[r²SCAN] Ag8Ge4TeSe4S7 (P1): smallest principal value of the conduction-band effective mass tensor = 0.12 m₀, heaviest principal electron mass = 0.21 m₀, interband spacing to the next-higher band at the electron band edge = 0.89 eV, smallest vertical gap to the next band up among states near the conduction band edge = 0.77 eV, splitting between the spin-up and spin-down conduction band minima = 0.00 eV, minimum eigenvalue of the hole effective-mass tensor = 1.03 m₀
[r²SCAN] C15 HfFe2 (Fd-3m): density ρ = 11.09 g cm⁻³, ΔE vs. competing phases = -111 meV atom⁻¹, cohesive energy Ec = 5.49 eV per atom, DOS at the Fermi level = 0.47 per eV per atom
[r²SCAN] Sr3MgIrO6 (R-3c) (remark: the magnetic order is undecided): magnetization M = 0.09 μ_B/atom
[r²SCAN+rVV10] B3 aluminum antimonide, (110) slab: E_vac − E_VBM = 5.09 eV; vs observed: ionisation energy 5.22 eV ((110) face)
[the study of a molecule's splitting in DFT (r²SCAN, on a path from the gas that only a learned potential relaxed)] YZrN2 (R-3m), (10-14) slab (remark: on (10−14)): r2SCAN E_act for surface dissociation of H2O (gas-phase initial state) = 0.00 eV
[r²SCAN] Cu2Ga2TeS3 (C2): density ρ = 4.95 g cm⁻³, ΔE vs. competing phases = 42 meV atom⁻¹, cohesive energy Ec = 3.65 eV per atom
[HSE06] cadmium pyrophosphate (Cd2P2O7) (C2/m): computed bandgap = 4.93 eV
[r²SCAN+U] MgMnTi2O6 (R3), (2-1-13) slab: E_ads(H2O) on a metal or metalloid ion = -1.58 eV, E_ads(CO) on a metal or metalloid ion = -0.65 eV, cation-site adsorption energy of CO relative to that of H2O = 0.93 eV